{"compound": "BaRhIrSn2", "space_group": "F222, No. 22", "method": "PBEsol", "remark": "doubtful: it relaxed to a cell whose proportions differ from the given one's by over 8%", "cell volume per atom [Å³/atom]": 23}
{"compound": "Fe5Co4Pd", "space_group": "P4/m, No. 83", "method": "r2SCAN", "cell volume per atom [Å³/atom]": 12}
{"compound": "Ca2Ag6Zn", "space_group": "P-3m1", "method": "PET-MAD-S 1.6 (machine-learned potential)", "cell volume per atom [Å³/atom]": 21}
{"compound": "CdZn3Te4", "space_group": "Pmm2", "method": "HSE06", "cell volume per atom [Å³/atom]": 30}
{"compound": "Ca3Ag3As2P", "space_group": "P-62m, No. 189", "method": "PBEsol", "cell volume per atom [Å³/atom]": 20}
{"compound": "TaW3Mo8", "space_group": "Immm, No. 71", "method": "r2SCAN+SOC", "cell volume per atom [Å³/atom]": 16}
{"compound": "Cd2AgInS4", "space_group": "Cm", "method": "HSE06", "cell volume per atom [Å³/atom]": 25}
{"compound": "Rb5CuSb2", "space_group": "R-3m", "method": "PBEsol", "cell volume per atom [Å³/atom]": 39}
{"compound": "La4CoBiSb", "space_group": "Amm2, No. 38", "method": "HISS+SOC", "cell volume per atom [Å³/atom]": 30}
{"compound": "CaCu4Zn2", "space_group": "I4/mmm, No. 139", "method": "r2SCAN", "cell volume per atom [Å³/atom]": 15}
{"compound": "TaMo3W4B4", "space_group": "Amm2, No. 38", "method": "PBEsol", "cell volume per atom [Å³/atom]": 12}
{"compound": "wurtzite InN", "space_group": "P63mc", "method": "PBEsol", "cell volume per atom [Å³/atom]": 15, "measured": "volume = 15.39 Å³/atom (diffraction)"}
{"compound": "Hf2ZrNi2Pd2As4", "space_group": "Fmm2", "method": "HSE06", "cell volume per atom [Å³/atom]": 19}
{"compound": "Pd2Al", "space_group": "Pnma, No. 62", "method": "PET-OMAD-S (machine-learned potential)", "cell volume per atom [Å³/atom]": 14}
{"compound": "CoCu8", "space_group": "I4/mmm, No. 139", "method": "EAM (force field)", "cell volume per atom [Å³/atom]": 12}
{"compound": "Mg2CoRhSi", "space_group": "Pmc2_1, No. 26", "method": "MACE-MPA-0 (machine-learned potential)", "cell volume per atom [Å³/atom]": 15}
{"compound": "BaPd2Au4", "space_group": "I4/mmm, No. 139", "method": "PBEsol", "cell volume per atom [Å³/atom]": 19}
{"compound": "BSi2P", "space_group": "I-42d, No. 122", "method": "HSE06", "cell volume per atom [Å³/atom]": 15}
{"compound": "Ga2In3P2Sb3", "space_group": "Cm, No. 8", "method": "PET-OMat-S (machine-learned potential)", "cell volume per atom [Å³/atom]": 30}
{"compound": "MgZr3", "space_group": "Fmmm", "method": "r2SCAN", "cell volume per atom [Å³/atom]": 22}
{"compound": "Cu4Cd3SnBi4", "space_group": "P-43m, No. 215", "method": "MACE-MPA-0 (machine-learned potential)", "cell volume per atom [Å³/atom]": 24}
{"compound": "Hf3TiZr4O4", "space_group": "P3m1, No. 156", "method": "r2SCAN", "cell volume per atom [Å³/atom]": 15}
{"compound": "BaRu2Ge2", "space_group": "Fddd, No. 70", "method": "r2SCAN", "cell volume per atom [Å³/atom]": 22}
{"compound": "MgIn2Se2Te2", "space_group": "C2, No. 5", "method": "PET-OMat-S (machine-learned potential)", "cell volume per atom [Å³/atom]": 33}
{"compound": "Ir2AgPt3Ni2Al8", "space_group": "Amm2, No. 38", "method": "PBEsol", "cell volume per atom [Å³/atom]": 14}
{"compound": "face-centered cubic platinum", "method": "PBEsol", "cell volume per atom [Å³/atom]": 15, "measured": "volume = 15.08 Å³/atom (diffraction)"}
{"compound": "HfNi2Si2", "space_group": "P4/nmm, No. 129", "method": "PET-OMat-S (machine-learned potential)", "cell volume per atom [Å³/atom]": 14}
{"compound": "TiVWFeCo8", "space_group": "Cm, No. 8", "method": "PBEsol", "cell volume per atom [Å³/atom]": 11}
{"compound": "BaSrZn2O4", "space_group": "Amm2, No. 38", "method": "HSE06", "cell volume per atom [Å³/atom]": 15}
{"compound": "Ga2AsSb", "space_group": "P21", "method": "r2SCAN+D3(BJ)", "cell volume per atom [Å³/atom]": 21}
{"compound": "Ta3TiMo2Pt2", "space_group": "I4mm, No. 107", "method": "r2SCAN", "cell volume per atom [Å³/atom]": 16}
{"compound": "NaLuSO", "space_group": "Fdd2, No. 43", "method": "HSE06", "remark": "doubtful: the cell's symmetry or starting geometry may have kept it from a lower structure", "cell volume per atom [Å³/atom]": 17}